## TiVO4 (Cmmm), -3% uniaxial strain along [001]
PBE results
unit-cell edge length a: 6.579 angstrom
cell length b: 6.639 angstrom
c: 2.816 angstrom
density: 4.396 g cm⁻³
mean nearest-neighbor separation: 1.915 angstrom
distance from oxygen to the closest atom in its first coordination shell: 1.905 angstrom

## Ge₂IrPt (Pmn2₁, orthorhombic), at 6 GPa
r²SCAN results
unit-cell edge length a: 3.638 angstrom
cell length b: 5.515 angstrom
c: 6.159 angstrom
density: 14.31 g cm⁻³
mean nearest-neighbor separation: 2.457 angstrom
distance from iridium to the closest atom in its first coordination shell: 2.468 angstrom

## GeSb₂SeTe₃ (R3m, rhombohedral)
rVV10 results
unit-cell edge length a: 4.289 angstrom
c: 41.25 angstrom
density: 5.896 g cm⁻³
mean nearest-neighbor separation: 2.972 angstrom
distance from antimony to the closest atom in its first coordination shell: 2.882 angstrom
maximum first-shell bond length around antimony: 3.232 angstrom

## FeMnPd₆ (P4/mmm, tetragonal), +0.75% (001) biaxial strain
PBEsol results
unit-cell edge length a: 5.467 angstrom
c: 3.801 angstrom
density: 10.95 g cm⁻³
mean nearest-neighbor separation: 2.704 angstrom
distance from manganese to the closest atom in its first coordination shell: 2.724 angstrom
maximum first-shell bond length around manganese: 2.733 angstrom

## Al₂Mo (I4/mmm, tetragonal)
PBEsol results
unit-cell edge length a: 3.214 angstrom
c: 8.745 angstrom
density: 5.511 g cm⁻³
mean nearest-neighbor separation: 2.669 angstrom

## B32 lithium aluminide
r²SCAN results
unit-cell edge length a: 6.329 angstrom
density: 1.778 g cm⁻³
mean nearest-neighbor separation: 2.740 angstrom
experiment: a = 6.37 Å (δ, cubic), density 1.725 g/cm³ (δ, cubic)

## CrN₂W (P6̄2m, hexagonal)
PBEsol results
unit-cell edge length a: 4.834 angstrom
c: 5.429 angstrom
density: 11.96 g cm⁻³
mean nearest-neighbor separation: 2.103 angstrom

## HfSe₂Te₂Zr (P2/m, monoclinic), [001] axis strained uniaxially by +2.4%
r2SCAN+D3(BJ) results
unit-cell edge length a: 6.549 angstrom
cell length b: 3.857 angstrom
c: 6.850 angstrom
density: 6.560 g cm⁻³
mean nearest-neighbor separation: 2.754 angstrom
distance from tellurium to the closest atom in its first coordination shell: 2.876 angstrom

## B₂Cr₂Rh (Pnnm, orthorhombic)
PBE results
unit-cell edge length a: 7.100 angstrom
cell length b: 9.233 angstrom
c: 2.944 angstrom

## CoCu₂Sn (Fm3̄m, cubic)
r²SCAN results
remark: doubtful: the run may have ended in a false, metastable or unconverged electronic or spin state
unit-cell edge length a: 6.023 angstrom
density: 9.266 g cm⁻³
mean nearest-neighbor separation: 2.608 angstrom
distance from copper to the closest atom in its first coordination shell: 2.608 angstrom
maximum first-shell bond length around copper: 2.608 angstrom
experiment: a = 5.98 Å (Cu2AlMn type (L21))

## Bi₂Ge₂Te₅ (R3m, rhombohedral)
rev-vdW-DF2 results
unit-cell edge length a: 4.288 angstrom
c: 53.96 angstrom
density: 6.966 g cm⁻³
mean nearest-neighbor separation: 2.989 angstrom
distance from tellurium to the closest atom in its first coordination shell: 2.847 angstrom
maximum first-shell bond length around tellurium: 3.289 angstrom
experiment: Bi2Ge2Te5 (trigonal, P-3m1): density 7.244 g/cm³ (from X-ray cell)

## AsGaIn₃P₃ (R3m, rhombohedral), -1% (0001) biaxial strain
PBEsol results
unit-cell edge length a: 4.074 angstrom
c: 40.70 angstrom
density: 4.956 g cm⁻³
mean nearest-neighbor separation: 2.478 angstrom
distance from phosphorus to the closest atom in its first coordination shell: 2.354 angstrom
maximum first-shell bond length around phosphorus: 2.544 angstrom

## Ag₂Li₂NbO₁₂Ta₃ (R3, rhombohedral), +0.8% (0001) biaxial strain
PBEsol results
unit-cell edge length a: 5.382 angstrom
c: 27.56 angstrom
density: 7.619 g cm⁻³
mean nearest-neighbor separation: 1.994 angstrom
distance from lithium to the closest atom in its first coordination shell: 2.208 angstrom
maximum first-shell bond length around lithium: 2.265 angstrom

## IrNi₃Si₄Ti₄ (Pm, monoclinic)
r²SCAN results
unit-cell edge length a: 6.179 angstrom
cell length b: 3.674 angstrom
c: 7.060 angstrom
density: 6.963 g cm⁻³
mean nearest-neighbor separation: 2.405 angstrom
lattice angle β of the conventional cell: 90.14 deg

## ordered Mg₀.₅Zn₀.₅Se (R3m, rhombohedral), at 4.5 GPa
PBEsol results
unit-cell edge length a: 3.987 angstrom
c: 19.70 angstrom
density: 4.549 g cm⁻³
mean nearest-neighbor separation: 2.421 angstrom
distance from selenium to the closest atom in its first coordination shell: 2.392 angstrom
maximum first-shell bond length around selenium: 2.510 angstrom

## Co₂Cu₃ (R3̄m, rhombohedral), +3% (0001) biaxial strain
PBEsol results
unit-cell edge length a: 2.544 angstrom
c: 30.49 angstrom
density: 8.989 g cm⁻³
mean nearest-neighbor separation: 2.501 angstrom
distance from copper to the closest atom in its first coordination shell: 2.500 angstrom
maximum first-shell bond length around copper: 2.544 angstrom

## AgAlCu₂ (F4̄3m, cubic)
PBEsol results
unit-cell edge length a: 5.997 angstrom
density: 8.068 g cm⁻³
mean nearest-neighbor separation: 2.597 angstrom

## PbZrO₃ (lead zirconate) (Amm2, orthorhombic), -1.2% (001) biaxial strain
PBE results
unit-cell edge length a: 4.113 angstrom
cell length b: 5.853 angstrom
c: 6.151 angstrom
density: 7.769 g cm⁻³
mean nearest-neighbor separation: 2.103 angstrom
distance from zirconium to the closest atom in its first coordination shell: 2.018 angstrom
experiment: PbZrO3 (Amm2): a = 4.134, b = 5.89, c = 5.897 Å (diffraction, on the paper's own axes); unstrained PbZrO3 (Pbam): density 8.3 g/cm³

## FeMnNi₃Pd₃ (P4̄m2, tetragonal), +0.5% (001) biaxial strain
PBEsol results
unit-cell edge length a: 3.697 angstrom
c: 7.362 angstrom
density: 10.00 g cm⁻³
mean nearest-neighbor separation: 2.550 angstrom
distance from manganese to the closest atom in its first coordination shell: 2.614 angstrom
maximum first-shell bond length around manganese: 2.698 angstrom

## Ba₂F₃Hf₂N₃ (P4̄m2, tetragonal)
PBE results
unit-cell edge length a: 4.243 angstrom
c: 8.801 angstrom
density: 7.658 g cm⁻³
mean nearest-neighbor separation: 2.297 angstrom

## Ca₄O₅Zn (I4/mmm, tetragonal), [001] axis strained uniaxially by -0.8%
PBE results
unit-cell edge length a: 3.391 angstrom
c: 23.30 angstrom
density: 3.789 g cm⁻³
mean nearest-neighbor separation: 2.267 angstrom
distance from zinc to the closest atom in its first coordination shell: 2.166 angstrom
maximum first-shell bond length around zinc: 2.398 angstrom

## IrNbO₈Ru₂ (Cmm2, orthorhombic), [001] axis strained uniaxially by +1%
LDA results
unit-cell edge length a: 6.384 angstrom
cell length b: 6.512 angstrom
c: 6.108 angstrom
density: 8.047 g cm⁻³
mean nearest-neighbor separation: 1.946 angstrom
distance from ruthenium to the closest atom in its first coordination shell: 1.912 angstrom

## BInSb₂ (R3m, rhombohedral)
r²SCAN results
unit-cell edge length a: 4.144 angstrom
c: 21.20 angstrom
density: 5.831 g cm⁻³
mean nearest-neighbor separation: 2.441 angstrom

## Cd₅Te₆Zn (P31m, trigonal), -2% (0001) biaxial strain
r²SCAN results
unit-cell edge length a: 7.766 angstrom
c: 7.625 angstrom
density: 5.807 g cm⁻³
mean nearest-neighbor separation: 2.738 angstrom
distance from tellurium to the closest atom in its first coordination shell: 2.635 angstrom
maximum first-shell bond length around tellurium: 2.829 angstrom